Simulation summary

With SevenNet-l3i5+D3(BJ) (machine-learned potential), we obtain for CSi$_3$O$_8$ [No. 5] a V/N of 11.7 Å^3/atom.
Calculations on ZnSe [P63/mmc] with GGA-PBEsol yield a V/N of 18.8 Å^3/atom. As measured, ZnSe (F-43m) has a volume of 22.76 Å³/atom (diffraction).
With MACE-MPA-0+D3(BJ) (machine-learned potential), we obtain for Cs$_2$SrV$_4$O$_{12}$ [No. 123] (-1.5% uniaxial deformation along [001]) a V/N of 19.1 Å^3/atom. When unstrained Cs2SrV4O12 (P4/mmm) is measured, the volume is 18.41 Å³/atom (diffraction).
Calculations on Ag$_3$In$_3$Sn$_2$ [No. 25] (at p = 4 GPa) with GGA-PBE yield a V/N of 22.4 Å^3/atom.
With GGA-PBE, we obtain for W$_2$MoO$_9$ [No. 65] a V/N of 15.2 Å^3/atom.
Calculations on CaCuV$_4$O$_{12}$ [No. 2] ((001)-plane biaxial strain: -0.75%) with GGA-PBE yield a V/N of 13.8 Å^3/atom.
Calculations on Ti2CN [Pmm2] (+1.6% uniaxial strain along [010]) with PET-OMat-S (machine-learned potential) yield a V/N of 10.4 Å^3/atom.
Calculations on AgAl$_3$ [No. 65] (+0.8% uniaxial deformation along [010]) with PET-OMAD-S (machine-learned potential) yield a V/N of 16.3 Å^3/atom.
With PET-MAD-S 1.6 (machine-learned potential), we obtain for Li₂TiMoO₆ [#123] a V/N of 11.2 Å^3/atom.
With GGA-PBEsol, we obtain for Ba$_2$RuTaO$_6$ [No. 123] a V/N of 13.2 Å^3/atom.
With rVV10, we obtain for GeBiSbTe₄ [R-3m] (at 4 GPa) a V/N of 30.5 Å^3/atom.
Calculations on Cr2AlB2 [Cmmm] with PET-OMat-S (machine-learned potential) yield a V/N of 9.4 Å^3/atom.